Simulation summary

| formula | space group | case | theory | remark | result | lab value |
|---|---|---|---|---|---|---|
| orthorhombic V2CoNiSiGe | I212121 | - | RPBE | doubtful | density of states N(E) averaged over approximately E_F ± 0.4 eV 0.714 states/eV per atom; spin polarization near the Fermi level 54.79 % | - |
| SnGe2Bi3Sb3Se12 | - | two-dimensional (2D) nanosheet | PBE | - | density of states N(E) averaged over approximately E_F ± 0.4 eV 0.149 states/eV per atom | - |
| BaHfAl4 | F-43m | Zr substituting for Hf, 1 in 4 | PBE | - | density of states N(E) averaged over approximately E_F ± 0.4 eV 0.610 states/eV per atom | - |
| tetragonal iridium nickel arsenide IrNiAs | P4/nmm | substitutional Cu on the Ni site (Cu_Ni), x_Cu = 12.5% | revPBE | doubtful: the average over energy may be far from the value at the Fermi level itself, and can even change the other way | density of states N(E) averaged over approximately E_F ± 0.4 eV 0.276 states/eV per atom | - |
| α-elemental tantalum | - | - | r²SCAN | - | density of states N(E) averaged over approximately E_F ± 0.4 eV 1.211 states/eV per atom; polarization-averaged intraband plasma energy 9.098 eV; product of resistivity and electron mean free path, averaged over directions 4.224 10⁻¹⁶ Ω m² | plasma energy 7.2 eV (295 K, Drude fit) |
| rhombohedral InGaNAs | R3m | neutral In vacancy defect (Vac_In), 28-atom supercell | PBEsol | - | density of states N(E) averaged over approximately E_F ± 0.4 eV 0.218 states/eV per atom | - |
| Si3CGe2 | Imm2 | Ga substituting for Si (next to 2 C), under +1.6% of biaxial strain in the (001) plane (on the ordered crystal's own axes), 6.67% Ga | LDA | - | density of states N(E) averaged over approximately E_F ± 0.4 eV 0.095 states/eV per atom | - |
| tetragonal Zr2TaC2N | I4/mmm | neutral H interstitial (H_i), 30-atom supercell | MS2 | - | density of states N(E) averaged over approximately E_F ± 0.4 eV 0.258 states/eV per atom | - |